DFT results

GaS (Pnnm) was studied in GGA-PBEsol, where its V/N equals 22.0 Å^3/atom. As measured, GaS (P63/mmc) has a volume of 21.57 Å³/atom (diffraction). monoclinic NaHClBr (Cm) (+1.5% biaxial strain in the (100) plane) was studied in GGA-PBEsol, where its frequency of the lowest Γ-point optical mode (negative values denote imaginary frequencies) equals 71.34 cm⁻¹, its direction-averaged optical dielectric constant equals 2.578 and its polarization-averaged long-wavelength refractive index equals 1.606. rhombohedral Li7TaO6 (R3) (+1.2% uniaxial strain along [0001]) was studied in QSGW, where its theoretical direct band gap equals 8.392 eV. hexagonal In3AsO4 (P63) was studied in HSE (remark: without LO-TO splitting), where its top zone-centre optical mode equals 812 cm⁻¹. tetragonal HfNi3Zn4 (I4/mmm) was studied in HSE, where its V/N equals 13.8 Å^3/atom. half-Heusler sodium zinc antimonide was studied in r²SCAN+D3(BJ), where its direction-averaged hole mass m_h (harmonic mean) equals 0.093 m_0. Within DFT-LDA, Mg4NiTl (I422) (remark: doubtful: it includes the strain energy of another functional's geometry) is found to have a formation energy per atom of -0.05 eV per atom. Within HSE, tetragonal iron dioxide (P42nm) (+1.6% uniaxial strain along [100], other dimensions held) is found to have a net spin moment of 0.00 μB/atom. orthorhombic HfMoVN3 (Imm2) was studied in PET-OMat-S (machine-learned potential), where its formation energy per atom equals -1.02 eV per atom. 4H-ZnS (P63mc) (at 2.5 GPa) was studied in GGA-PBEsol, where its V/N equals 18.7 Å^3/atom. Measurements on ZnS (4-layer polytype, P63mc) at ambient pressure find a volume of 19.81 Å³/atom (diffraction). Within DFT-LDA, tetragonal In4PAs2Sb (P-4m2) is found to have a formation energy per atom of -0.17 eV per atom. cubic Al2RuPd (Fm-3m) (on the lattice of Hf2RuPd) was studied in optB88-vdW, where its electronic DOS in a window of about ±0.2 eV centered on the Fermi energy equals 0.541 states/eV per atom. tetragonal CuAu5As2 (I4/mmm) was studied in r²SCAN (remark: doubtful: two programs disagree under PBEsol), where its direction-averaged hole mass m_h (harmonic mean) equals 0.131 m_0. tetragonal Mg6NiPtPd4 (I4/mmm) was studied in MACE-MPA-0 (machine-learned potential) (remark: doubtful: it relaxed to a cell whose proportions differ from the given one's by over 8%), where its v_t (polycrystal) equals 2.164 km s⁻¹ and its Debye temperature from elastic constants equals 288.5 K. Within GGA-PBEsol, cubic Ca6ZrSe8 (Fm-3m) (-1.2% biaxial strain in the (111) plane) (remark: without LO-TO splitting) is found to have a top zone-centre optical mode of 265 cm⁻¹. AgSn2 (Fm-3m) (-0.8% biaxial strain in the (111) plane) was studied in HSE, where its frequency of the lowest Γ-point optical mode (negative values denote imaginary frequencies) equals 79.65 cm⁻¹.